Simulation summary

Compound & Space group & Case & Method & Remark & Result & measured \\
\hline
W4GaGeC2 & P-6m2 & - & DFT-r2SCAN & - & density of states within about 0.2 eV of the Fermi energy 0.442 states/eV per atom & - \\
Sr2HFBr2 & P-4m2 & - & DFT-PBEsol & - & E$_{f}$ -2.3 eV atom⁻¹ & - \\
K$_{4}$ThO$_{4}$ & C2/m, no. 12 & - & SevenNet-l3i5+D3(BJ) (machine-learned potential) & - & E$_{f}$ -2.2 eV atom⁻¹ & - \\
Ba$_{2}$Sr$_{2}$PbGeS$_{8}$ & Pm, no. 6 & - & rVV10 & doubtful: it includes the strain energy of another functional's geometry & E$_{f}$ -1.5 eV atom⁻¹ & - \\
LaRhTl4Si2 & P4/mmm & - & vdW-DF3-opt1 & - & calculated E$_{g}$ 0.0 eV & - \\
MgHgTe$_{2}$ & Fdd2, no. 43 & - & DFT-HSE06 & - & mean atomic volume 35 Å³ per atom & - \\
CoNi4Al5 & P3m1 & -3.6% biaxial strain in the (0001) plane & DFT (LDA) & - & total magnetic moment per atom 0.1 Bohr magnetons per atom & - \\
SnGeC$_{4}$ & P$\bar{3}$m1, no. 164 & - & DFT-PBEsol & - & density of states within about 0.4 eV of the Fermi energy 0.149 states/eV per atom & - \\
C$_{14}$H$_{8}$Se$_{2}$ & Pbca, no. 61 & P = 2 GPa & HSE06+D3 & - & largest Se–ligand distance in the first coordination shell 1.872 Å; (V − V$_{0}$)/V$_{0}$ -13.21 % & - \\
YSc2Al2N5 & C2/m & -0.5% biaxial strain in the (001) plane & DFT-HSE06 & - & calculated E$_{g}$ 1.8 eV & - \\
monoclinic ZnWO$_{4}$ & - & - & DFT-PBEsol & - & mean atomic volume 11 Å³ per atom & volume = 11.07 Å³/atom (293 K, diffraction) \\
KSrSiO3F & P-6m2 & on the lattice of KSrCO3F & DFT-PBEsol & - & mean distance to the closest neighbouring atom 1.956 Å; average of the 3 shortest interatomic distances from the Si site 1.557 Å & - \\
Pt2Al & P63/mmc & - & DFT-PBEsol & without LO-TO splitting & highest Γ-point phonon frequency 331 cm-1 & - \\
Pt$_{5}$Ni$_{3}$ & I$\bar{4}$m2, no. 119 & - & DFT-r2SCAN & doubtful & mean atomic volume 14 Å³ per atom & - \\
CrTi$_{2}$HfN$_{4}$ & Cmmm, no. 65 & ε_[010] = +1%, uniaxial & PET-OMat-S (machine-learned potential) & - & elastic strain energy 1.286 meV per atom; uniaxial normal stress (compression negative) 4.128 GPa & - \\
Fe5Ga2Si & I4/mmm & +1.5% biaxial strain in the (001) plane & TM & - & density of states within about 0.2 eV of the Fermi energy 0.610 states/eV per atom; near-E$_{F}$ spin polarization 64.61 %; largest local spin magnetic moment μ$_{spin}$ 2.115 μ_B & - \\